DFT results

* monoclinic InZrHf$_4$ [C2/m]: r²SCAN CIE 1976 lightness 79, CIELAB a* 0.00, b* 4, CIELAB chroma C* 4
* SrCa2YbSb2O [I4mm]: r2SCAN+rVV10 volume per atom 26.2 Å³ per atom
* tetragonal Ga$_8$CuMg$_2$ [P4/mmm]: r²SCAN unsigned quadrupole coupling constant (QCC) of Cu 2.94 MHz, highest nuclear quadrupole resonance frequency of copper 1.47 MHz
* Y6C2SeS3 [C2/m]: r²SCAN absorptive part of the interband relative permittivity at 0.5 eV 17, absorptive part of the interband relative permittivity at 0.75 eV 10, absorptive part of the interband relative permittivity at 1 eV 9.6, absorptive part of the interband relative permittivity at 1.25 eV 3.9, absorptive part of the interband relative permittivity at 1.5 eV 2.5, absorptive part of the interband relative permittivity at 2 eV 4.2
* monoclinic AuAg$_5$Se$_4$ [C2/m]: r²SCAN closest Au–Se contact distance 2.56 Å, closest Ag–Se contact distance 2.64 Å
* LaMg3Bi3 [R-3]: r2SCAN+rVV10 centroid of the occupied Bi 6p PDOS (E$_{VBM}$ = 0) -1.92 eV
* rhombohedral La$_3$O$_3$S [R$\bar{3}$]: r2SCAN + SOC band gap E$_g$ including spin-orbit coupling (r2SCAN) 0.41 eV
* monoclinic SnSr$_2$O$_2$S$_2$ [C2/m]: r²SCAN theoretical E$_{gap}$ 2.91 eV
* hexagonal ordered ZrBr$_{0.5}$Cl$_{1.5}$ [P$\bar{6}$m2]: r2SCAN+rVV10 closest Zr–Cl contact distance 2.61 Å, closest Zr–Br contact distance 2.72 Å
* orthorhombic CdCeCsSe$_3$ [Cmcm]: r2SCAN+rVV10 K$_0$ 24 GPa
* tetragonal TlRb$_3$F$_6$ [I4/mmm]: r²SCAN volume per atom 22.6 Å³ per atom; vs experimental value: volume = 20.11 Å³/atom (diffraction)
* tetragonal In$_2$CaS$_4$ [P4$_1$22]: r²SCAN average electron effective mass 0.19 mₑ
* orthorhombic Zn$_3$Mo [Cmmm]: r²SCAN ΔH$_f$ 0.03 eV/atom
* Nb6PtAg [Pm-3]: r²SCAN K$_0$ 195 GPa
* orthorhombic VCdO$_3$ [Pnma]: r2SCAN+U magnetisation μ$_{0M}$ 0.17 T; vs experimental value: net moment = 0.2 μB/atom (roughly, at 2 K, by SQUID magnetometry, on a polycrystal)
* tetragonal Ga$_4$Sc$_4$Y$_5$ [I4/m]: r²SCAN K$_0$ 59 GPa